We ran DFT-PBEsol on Zn4Be2Te2SSe3 (Cm) and found that its ρ_calc is 5.101 g/cm³, its average nearest-neighbor distance is 2.344 Å, its a is 17.23 Å, its b is 3.943 Å, its unit cell dimension c is 7.936 Å and its cell angle beta (conventional cell) is 103.9 °. We ran DFT (r2SCAN) on Mg3CdS3Se (R3m) and found that its ρ_calc is 3.105 g/cm³, its average nearest-neighbor distance is 2.480 Å, its a is 8.177 Å, its unit cell dimension c is 9.989 Å and its average bond length from Mg to its 4 closest atoms is 2.479 Å. We ran DFT (r2SCAN) on Al2In2P3As (Amm2) and found that its ρ_calc is 3.983 g/cm³, its average nearest-neighbor distance is 2.437 Å, its a is 4.056 Å, its b is 8.085 Å, its unit cell dimension c is 11.48 Å and its average bond length from Al to its 4 closest atoms is 2.410 Å. When AlLaO3 (R-3c) is measured, the density is 6.532 g/cm³ (perovskite, from unit-cell volume) and a = 5.365, c = 13.111 Å (neutron powder diffraction). We ran DFT-PBE on rhombohedral perovskite AlLaO3 and found that its ρ_calc is 6.373 g/cm³, its average nearest-neighbor distance is 2.036 Å, its a is 5.411 Å, its unit cell dimension c is 13.19 Å and its average bond length from La to its 3 closest atoms is 2.493 Å. We ran DFT-PBEsol on InGa2Al3P6 (P31m) and found that its ρ_calc is 3.422 g/cm³, its average nearest-neighbor distance is 2.374 Å, its a is 6.752 Å, its unit cell dimension c is 6.403 Å, its average bond length from In to its 4 closest atoms is 2.530 Å and its average bond length from Ga to its 4 closest atoms is 2.350 Å. We ran DFT-PBEsol on AgRh3 (Pm-3m) and found that its ρ_calc is 12.06 g/cm³, its average nearest-neighbor distance is 2.727 Å, its a is 3.857 Å, its average bond length from Rh to its 12 closest atoms is 2.727 Å and its average bond length from Ag to its 12 closest atoms is 2.727 Å. We ran DFT-PBEsol on In6Ga2BAl3Sb12 (P1) and found that its ρ_calc is 5.376 g/cm³, its average nearest-neighbor distance is 2.621 Å, its a is 8.845 Å, its b is 9.897 Å, its unit cell dimension c is 9.907 Å and its average bond length from Ga to its 4 closest atoms is 2.699 Å. We ran DFT (r2SCAN) on NbTaSc2O8 (I-4) and found that its ρ_calc is 6.206 g/cm³, its average nearest-neighbor distance is 1.937 Å, its a is 5.007 Å, its unit cell dimension c is 10.50 Å, its average bond length from Ta to its 4 closest atoms is 1.896 Å and its average bond length from Nb to its 4 closest atoms is 1.886 Å.